First-principles data

Compound  Space group  Case  Theory  Remark  Result  experiment
Ta$_5$RuGe$_2$  P-4m2  -  MACE-MPA-0 (machine-learned potential)  -  bulk modulus 244 GPa  -
Pt$_2$VNiGe$_2$  P-4m2  -  MACE-MPA-0 (machine-learned potential)  -  lowest optical phonon at the zone centre (negative if imaginary) 49.97 cm⁻¹  -
TiSnVS$_6$  P-31c  -  r²SCAN+rVV10  -  largest spin moment on one atom 1.168 μB  -
Cd$_3$HgS$_4$  R3m  (11-20) in-plane biaxial strain of +2%  r²SCAN  -  median energy of the optical transitions 5.362 eV; energy relative to the unstrained cell 5.192 meV/atom; mean in-plane stress, positive in tension 1.754 GPa  -
Ca$_5$Pt$_4$  C2/m  (001) in-plane biaxial strain of +1.5%  r²SCAN  doubtful: the k-mesh, or the interpolation on it, may be too coarse  density of states within about 0.2 eV of the Fermi level 0.257 states/eV per atom  -
NaCl-type HfC  -  -  optB88-vdW  without LO-TO splitting  highest zone-center phonon 421 cm⁻¹  -
W2TiMoSe8  P3m1  -  vdW-DF-cx  doubtful: it includes the strain energy of another functional's geometry  formation energy -0.67 eV per atom  -
Ni$_3$Ga  I4/mmm  -  HISS  -  volume 10.9 Å³ per atom  -
USb2  P4/nmm  +0.5% uniaxial strain along [110]  PBEsol  -  mean transverse strain -0.096 %  -
Mg$_3$LaPr$_2$Ag$_3$  Amm2  -  PBEsol  -  volume 24.5 Å³ per atom  -
C4F12O5Sb2  C2/c  at 2 GPa  r²SCAN+D4  -  theoretical band gap 4.88 eV  -
Ti5Cu6Al  Immm  -  r²SCAN  -  longest distance from Ti to its first shell of neighbours 3.229 Å  -
La$_2$AgAs$_2$O  C2/m  +0.8% axial strain in the [001] direction  r²SCAN  -  volume 22.5 Å³ per atom  -
MnH2  Fm-3m  -  PET-OMat-S (machine-learned potential)  -  shear modulus (Hill average) 54.41 GPa; Young's modulus (Hill average) 137.1 GPa; Poisson's ratio (Hill average) 0.260; longitudinal speed of sound in a polycrystal 5.742 km/s; transverse speed of sound in a polycrystal 3.272 km/s; elastic Debye temperature 589.2 K  -
V$_3$C  Pnma  -  PET-OMAD-S (machine-learned potential)  doubtful: it relaxed to a cell whose proportions differ from the given one's by over 8%  volume 10.5 Å³ per atom  -
LaLiCdAs$_2$  P3m1  (0001)-plane biaxial strain: +1.5%, cell clamped out of plane  r²SCAN  -  theoretical band gap 1.27 eV  -
MgHg$_5$S$_6$  R32  -  PBEsol  -  volume 24.6 Å³ per atom  -
HP-clinoenstatite MgSiO$_3$  -  shear strain of +5.4% between the [001] and [010] directions  TASK  doubtful  hole mass (harmonic mean over directions) 2.915 m_e  -
C$_6$H$_{11}$F$_6$N$_2$P  P2$_1$/c  -  r²SCAN+rVV10  -  volume 9.1 Å³ per atom  volume = 9.88 Å³/atom (173 K, diffraction)
CO$_2$  P4$_2$/mnm  at 1.5 GPa  r²SCAN  -  electron effective mass 0.69 electron masses  -
HfNbF$_6$  Fm-3m  -  SevenNet-0 (machine-learned potential)  -  formation energy -3.00 eV per atom  -
RuAl$_3$  P6$_3$/mmc  (11-20)-plane biaxial strain: +2%, cell clamped out of plane  r²SCAN  -  density of states within about 0.2 eV of the Fermi level 0.246 states/eV per atom; mean in-plane stress, positive in tension 6.343 GPa  -
Be$_4$Mg$_2$SeTe$_5$  Cm  at 2 GPa  PBEsol  doubtful  hole mass (harmonic mean over directions) 0.378 m_e  -
Sn$_3$Be$_2$Se$_4$Te  R3m  -  PBEsol  -  density 5.018 g/cm³; mean distance to the nearest neighbour 2.533 Å; lattice constant a 3.789 Å; lattice constant c 65.27 Å; mean distance from the Sn site to its 4 nearest neighbours 2.962 Å  -